Simulation summary

La2Ti2O7 (P21) | r²SCAN+rVV10 | modulus of elasticity in shear: 73 GPa | elastic modulus: 189 GPa
layered perovskite Cs3Sb2Br9 | DFT-r2SCAN | modulus of elasticity in shear: 7 GPa | elastic modulus: 17 GPa
tetragonal TiNiRh2 (P4/mmm) | DFT-r2SCAN | modulus of elasticity in shear: 119 GPa | elastic modulus: 304 GPa
orthorhombic ThNi2In (Pmma) | DFT-r2SCAN | modulus of elasticity in shear: 42 GPa | elastic modulus: 111 GPa
rhombohedral BaSr2(PO4)2 (R-3m) | DFT-r2SCAN | modulus of elasticity in shear: 44 GPa | elastic modulus: 115 GPa
orthorhombic CsNa2F3 (Immm) | r²SCAN+rVV10 | modulus of elasticity in shear: 19 GPa | elastic modulus: 49 GPa
triclinic BiNiO3 (P-1) | r²SCAN+U | modulus of elasticity in shear: 66 GPa | elastic modulus: 170 GPa
Hf2Al3C4 (P63/mmc) | DFT-PBEsol | modulus of elasticity in shear: 161 GPa | elastic modulus: 383 GPa
rhombohedral Sb4S3 (R-3m) | r²SCAN+D4 | modulus of elasticity in shear: 19 GPa | elastic modulus: 47 GPa
cubic CoSi26C27 (F-43m) | DFT-r2SCAN | modulus of elasticity in shear: 180 GPa | elastic modulus: 426 GPa
tetragonal Mg2Rh5ZnB2 (P4/mbm) | DFT-r2SCAN | modulus of elasticity in shear: 93 GPa | elastic modulus: 240 GPa
CaYMg6 (Amm2) | DFT-r2SCAN | modulus of elasticity in shear: 11 GPa | elastic modulus: 31 GPa
portlandite (Ca(OH)2) | r²SCAN+rVV10 | modulus of elasticity in shear: 25 GPa | elastic modulus: 63 GPa; vs measured: shear modulus 20.9 GPa (single crystal, Brillouin scattering), Young's modulus 51.4 GPa (single crystal, Brillouin scattering)
tetragonal YNbGe (P4/nmm) | DFT-r2SCAN | modulus of elasticity in shear: 56 GPa | elastic modulus: 143 GPa
orthorhombic CrRuP (Pnma) | DFT-r2SCAN | modulus of elasticity in shear: 111 GPa | elastic modulus: 279 GPa
TaTe3 (Cmcm) | r²SCAN+rVV10 | modulus of elasticity in shear: 27 GPa | elastic modulus: 67 GPa